Calculated properties

crystal & symmetry & system & functional & remark & result & expt. \\
\hline
Pt3Pd2 & C2/m & (001) surface plane, d_slab = 13.1 Å & MACE-MPA-0 (machine-learned potential) & - & surface energy 1.92 J m-2 & - \\
ordered Zr0.5Ti0.5O2 & P2/c & (001) surface plane, d_slab = 12.7 Å & r2SCAN & - & ionization energy 6.34 eV & - \\
ZrO2 & P42/nmc & - & WC & - & calculated minimum direct energy gap 4.087 eV & ZrO2 (tetragonal, P42/nmc): smallest direct gap 5.87 eV (film, nanostructure, 5 nm layers in Al2O3 nanolaminate, Al2O3 absorption subtracted, optical transmission and reflection) \\
ordered Sn0.5Ge0.5 & P63/mmc & (10-10) surface plane, d_slab = 10.0 Å & PBEsol & - & surface energy 0.40 J m-2 & - \\
Mg3ZnO4 & C2/m & - & PBE+D3 & - & calculated largest gap near E_F 3.326 eV; calculated E_LUMO − E_HOMO 3.326 eV & - \\
NbMo & Cmmm & (010) surface plane, d_slab = 9.1 Å & PBE & - & N(E) within ~0.2 eV of E_F 0.886 states/eV per atom & - \\
Sc3BTl & Pm-3m & - & PBEsol & - & volume per atom 19.9 Å³ per atom & volume 18.47 Å³/atom (diffraction) \\
Os & P63/mmc & - & revPBE & - & N(E) within ~0.4 eV of E_F 0.606 states/eV per atom & - \\
keatite (SiO2) & P43212 & - & PBEsol & - & volume per atom 14.6 Å³ per atom & volume 13.34 Å³/atom (diffraction) \\
antiferrodistortive SrTiO3 & - & (100) surface plane, d_slab = 5.6 Å & MACE-MPA-0 (machine-learned potential) & - & surface energy 0.79 J m-2 & - \\
CdZnSSe & R3m & (11-20) surface plane, d_slab = 8.1 Å & PET-OMAD-S+D3(BJ) (machine-learned potential) & - & surface energy 0.64 J m-2 & - \\
Ge2SSe & Pmn21 & N substituting for S, 1 in 8 & rVV10 & - & cell parameter a 3.745 Å; unit-cell parameter b 10.80 Å; cell length c 4.626 Å; mean distance between the dopant and its 3 nearest neighbours 1.963 Å; volume change per atom -1.282 % & - \\
Ni2Au3Al3 & P4mm & - & r2SCAN & - & N(E) within ~0.2 eV of E_F 0.351 states/eV per atom & - \\
Ga4TeSe2S & P3m1 & Sb substituting for Se (site 1 of 2), 1 in 8 & r2SCAN & doubtful & total spin moment per cell 0.000 μ_B; maximum spin magnetic moment on a single atom 0.000 μ_B & - \\
BaSiN2 & Cmce & (001) surface plane, d_slab = 3.8 Å & HSE06@PBE & - & EA 1.26 eV & - \\
ZrMoN2 & P-6m2 & - & PET-OMat-S (machine-learned potential) & without LO-TO splitting & top zone-centre optical mode 562 cm^-1 & - \\
Ni3Pd & - & slab cut parallel to the (111) plane, around 8 angstroms thick, outermost nickel swapped out for copper & PBE & - & E_vac − E_F 4.88 eV & - \\
1T-PtSe2 & P-3m1 & phosphorus-on-selenium substitution (P_{Se}), x_P = 5.56% & r²SCAN+D3(BJ) & doubtful: the average over energy may be far from the value at the Fermi level itself, and can even change the other way & N(E) within ~0.4 eV of E_F 0.198 states/eV per atom & - \\
NaH & Fm-3m & (110) surface, 11.9 Å film & HSE06 & - & calculated minimum direct energy gap 4.348 eV & - \\
Ti3CN2 & P-3m1 & - & PBEsol & - & N(E) within ~0.4 eV of E_F 0.370 states/eV per atom & - \\
Ba2TiMnO6 & P4/mmm & - & MACE-MPA-0 (machine-learned potential) & not the ground state & volume per atom 12.9 Å³ per atom & - \\
InGaAs2 & Pmn21 & (100) surface, 16.5 Å film & PBEsol & - & EA 4.23 eV & - \\
Th2Al & I4/mcm & (101) surface, 13.5 Å film & PBEsol & - & N(E) within ~0.2 eV of E_F 1.184 states/eV per atom & - \\
Mg2AgCuSb2 & R3m & neutral silver vacancy (V_{Ag}), 24-atom supercell & PBE+D3 & - & N(E) within ~0.4 eV of E_F 0.196 states/eV per atom & - \\
B20 PtAl & P213 & (001) surface plane, d_slab = 9.8 Å & PBE & - & E_vac − E_F 4.49 eV & - \\
rock salt ZnO & Fm-3m & neutral oxygen vacancy (V_{O}), 32-site supercell, μ_O at the O-rich limit & MACE-MPA-0 (machine-learned potential) & - & energy of formation 4.66 eV & - \\
TaNbCN & Imm2 & (100) surface, 7.5 Å film & PBE & - & E_vac − E_F 4.19 eV & - \\
Pb5S3Te2 & R-3m & (11-20) surface, 6.5 Å film & PBEsol & - & E_vac − E_F 4.32 eV & - \\
ZrSi2 & Fddd & (001) surface, 6.7 Å film & PBE & - & N(E) within ~0.2 eV of E_F 0.715 states/eV per atom & - \\
Fe5PtNi4 & P4/mmm & (110) surface plane, d_slab = 3.6 Å & PBEsol & - & surface energy 2.59 J m-2 & - \\
beta-SrSi2 & I41/amd & (110) surface plane, d_slab = 14.0 Å & PBEsol & - & surface energy 0.79 J m-2 & - \\
3R-MoS2 & - & atomically thin sheet, 1-layer slab & rSCAN & doubtful & harmonic mean of the directional hole effective masses 2.954 m_e & - \\